zinc metastannate (R32), P = 7.5 GPa / LDA+U / V/N 10.6 A^3/atom
Mn₂PbSn₂ (Cmce) / GGA-PBE / V/N 21.2 A^3/atom
LaNbO4 (I41/a), +1% biaxial strain in the (001) plane / PET-MAD-S 1.6+D3(BJ) (machine-learned potential) / V/N 14.1 A^3/atom; vs experiment: unstrained LaNbO4 (C2/c): volume 13.95 Å³/atom (diffraction)
LuCuO2 (R-3m), at 1.5 GPa / GGA-PBEsol / V/N 14.2 A^3/atom
LaAlY2O6 (P3m1) / GGA-PBE / V/N 13.3 A^3/atom
Be (P63/mmc) / SevenNet-l3i5 (machine-learned potential) / V/N 7.9 A^3/atom; vs experiment: volume 8.11 Å³/atom (diffraction)
CSi3 (P-4m2) / GGA-PBEsol / V/N 14.6 A^3/atom
Hf₃SnO₈ (P4/mmm) / MACE-MPA-0 (machine-learned potential) / V/N 11.0 A^3/atom
ordered MoAs₀.₅P₀.₅ (P6̄m2) / GGA-PBEsol / V/N 15.0 A^3/atom
ordered Sc₀.₅Al₀.₅N (P4̄m2) / MACE-MPA-0 (machine-learned potential) / V/N 12.5 A^3/atom
B2 nickel monoaluminide (Pm3̄m), (001) in-plane biaxial strain of -1.5% / EAM (force field) / V/N 11.3 A^3/atom; vs experiment: unstrained NiAl (Pm-3m): volume 11.96 Å³/atom (diffraction)
gallium nitride, (0001) in-plane biaxial strain of -1% / PET-OMat-S (machine-learned potential) / V/N 11.6 A^3/atom; vs experiment: unstrained GaN (P63mc): volume 11.52 Å³/atom (diffraction)
InGaAl₂N₄ (P4̄2m) / optB86b-vdW / V/N 12.0 A^3/atom
Pb₂TeSeO₆ (Pm), [010] axis strained uniaxially by -1% / SevenNet-l3i5 (machine-learned potential) / V/N 17.5 A^3/atom
beta-tin silicon (I4₁/amd), (001) in-plane biaxial strain of -1% / GFN1-xTB (tight binding) / V/N 16.7 A^3/atom; vs experiment: unstrained Si (Fd-3m): volume 20.02 Å³/atom (300 K, diffraction)
hcp Fe (P63/mmc) / GGA-PBE / V/N 10.2 A^3/atom; vs experiment: Fe (Im-3m): volume 11.76 Å³/atom (298 K, diffraction)
ordered Si₀.₂₅Ge₀.₇₅C (P4̄3m), [001] axis strained uniaxially by +2% / GFN1-xTB (tight binding) / V/N 12.2 A^3/atom
ordered Cd₀.₂Zn₀.₈Se (I4̄m2), [110] axis strained uniaxially by +1.6% / Stillinger-Weber (force field) / V/N 23.8 A^3/atom
ordered Mo₀.₇₅W₀.₂₅S₂ (Pmm2), (010) in-plane biaxial strain of -1.6% / GFN1-xTB (tight binding) (remark: doubtful: it relaxed to a cell whose proportions differ from the given one's by over 8%) / V/N 17.1 A^3/atom
trigonal Te (P3121), -0.75% uniaxial strain along [11-20] / GGA-PBEsol / V/N 31.9 A^3/atom; vs experiment: unstrained Te (P3221): volume 33.77 Å³/atom (diffraction)
Cd₂Be₂S₃Se (Pmm2) / DFT-LDA / V/N 19.2 A^3/atom
CuAl₃ (R3̄m) / EAM (force field) / V/N 14.4 A^3/atom
SnPbCd₂Zn₄Te₈ (Pm), (010) in-plane biaxial strain of +2.4% / r²SCAN / V/N 33.7 A^3/atom
Mg₂TiSiO₆ (R3) / PET-MAD-S 1.6 (machine-learned potential) / V/N 9.4 A^3/atom
lanthanum hexaboride (Pm3̄m) / r2SCAN+rVV10 / V/N 10.2 A^3/atom; vs experiment: volume 10.26 Å³/atom (diffraction)
Fe₇Pt₄Ni₃ (Pm) / EAM (force field) / V/N 12.0 A^3/atom
PbGeCSi (R3m), P = 16 GPa / GGA-PBEsol / V/N 15.6 A^3/atom
Heusler Co2MnGa (Fm-3m), at 8 GPa / MACE-MPA-0 (machine-learned potential) / V/N 11.4 A^3/atom
Ti₅Se₄ (I4/m) / r²SCAN / V/N 18.2 A^3/atom
MnBC (P6̄m2) / SevenNet-l3i5 (machine-learned potential) (remark: doubtful: it relaxed to a cell whose proportions differ from the given one's by over 8%) / V/N 7.7 A^3/atom
GaBP₂ (R3m), (0001) in-plane biaxial strain of -4.5% / GGA-PBEsol / V/N 14.6 A^3/atom
BaY₂CoO₅ (Immm) / GGA-PBEsol / V/N 13.3 A^3/atom; vs experiment: BaY2CoO5 (Pnma): volume 13.78 Å³/atom (diffraction)